{"compound": "rhombohedral barium lanthanum antimonide (Ba2LaSb4)", "space_group": "R-3m", "method": "r2SCAN meta-GGA", "cell volume per atom [Å^3/atom]": 38.6}
{"compound": "monoclinic TmNiO3", "measured": "volume 10.44 Å³/atom (diffraction)", "method": "r2SCAN+U", "cell volume per atom [Å^3/atom]": 10.3}
{"compound": "NaCo2O4", "space_group": "Pmmn", "method": "r2SCAN meta-GGA", "cell volume per atom [Å^3/atom]": 10.6}
{"compound": "cubic intermetallic RhAl", "space_group": "P213", "method": "r2SCAN meta-GGA", "cell volume per atom [Å^3/atom]": 13.7}